DFT results

DFT-PBEsol run on TaNbN2 (tantalum niobium nitride) [P-6, hexagonal] finished: average volume per atom = 11 Å³/atom
DFT (LDA) run on WMoO6 [P4/mmm] finished: average volume per atom = 14 Å³/atom
DFT-PBEsol run on Sc5AlN6 (scandium aluminum nitride) [P4/mmm, tetragonal] finished: average volume per atom = 11 Å³/atom
rev-vdW-DF2 run on W2Mo2S3Te5 [Pm, monoclinic], -3.6% biaxial strain parallel to (001) finished: average volume per atom = 21 Å³/atom
PBE+D3(BJ) run on α-quartz SiO2 [P3121, trigonal], -0.5% biaxial strain parallel to (0001) finished: average volume per atom = 13 Å³/atom; vs lab value: unstrained SiO2 (P3221): volume 12.55 Å³/atom (diffraction)
DFT-PBE run on AgAu2N [P4/mmm], +1% biaxial strain in the (001) plane finished: average volume per atom = 21 Å³/atom
DFT-r2SCAN run on CdZnO2 (cadmium zinc oxide) [Cm, monoclinic] finished: average volume per atom = 14 Å³/atom
DFT-PBE run on Na3SbSeS3 [R3m, rhombohedral] finished: average volume per atom = 25 Å³/atom
PBE+U run on Sr5VCr4O14 [P-3m1] finished: average volume per atom = 14 Å³/atom
MACE-MPA-0 (machine-learned potential) run on GaAl2P3 (gallium aluminum phosphide) [Cm, monoclinic] finished: average volume per atom = 21 Å³/atom
DFT-r2SCAN run on AlBAsSb [R3m, rhombohedral], +1.5% biaxial strain parallel to (0001) finished: average volume per atom = 22 Å³/atom
PET-OMAD-S (machine-learned potential) run on WC-type NbN, pressure: 6 GPa finished: average volume per atom = 10 Å³/atom; vs lab value: NbN (P-6m2) at ambient pressure: volume 10.44 Å³/atom (diffraction)
GFN1-xTB (tight binding) run on rutile TiO2 finished: average volume per atom = 9 Å³/atom; vs lab value: volume 10.39 Å³/atom (300 K, diffraction)
DFT-r2SCAN run on B1 InSb finished: average volume per atom = 28 Å³/atom; vs lab value: InSb (F-43m): volume 33.85 Å³/atom (diffraction)
GFN1-xTB (tight binding) run on Ga4P2AsSb [Amm2], +1.5% uniaxial strain along [100] finished: average volume per atom = 24 Å³/atom
Stillinger-Weber (force field) run on Cd3ZnS4 (cadmium zinc sulfide) [P3m1, trigonal] finished: average volume per atom = 23 Å³/atom
MACE-MPA-0+D3(BJ) (machine-learned potential) run on LiCuO (lithium copper oxide) [I4/mmm, tetragonal] finished: average volume per atom = 11 Å³/atom; vs lab value: volume 11.50 Å³/atom (diffraction)
MACE-MPA-0 (machine-learned potential) run on WMoN2 (tungsten molybdenum nitride) [Imm2, orthorhombic], uniaxially strained by -0.5% along [010] finished: average volume per atom = 10 Å³/atom
PET-OMAD-S+D3(BJ) (machine-learned potential) run on In2Ga5P7 (indium gallium phosphide) [R3m, rhombohedral], uniaxially strained by +1.5% along [1-100] finished: average volume per atom = 21 Å³/atom
DFT-PBE run on LaFe3B (lanthanum iron boride) [Imma, orthorhombic] finished: average volume per atom = 15 Å³/atom
RPBE run on Ag3Cu3Sn2 intermetallic [Pm, monoclinic], uniaxially strained by +1.5% along [010] finished: average volume per atom = 18 Å³/atom
PET-OMAD-S (machine-learned potential) run on Ta5Ge3 (tantalum germanide) [I4/mcm, tetragonal], +1% biaxial strain parallel to (001) finished: average volume per atom = 16 Å³/atom
rVV10 run on trigonal GeSb4Te7 finished: average volume per atom = 33 Å³/atom
PET-OMat-S (machine-learned potential) run on MnP-type NiSi [Pnma], -0.8% biaxial strain in the (001) plane finished: average volume per atom = 12 Å³/atom; vs lab value: unstrained NiSi (Pnma): volume 12.15 Å³/atom (diffraction)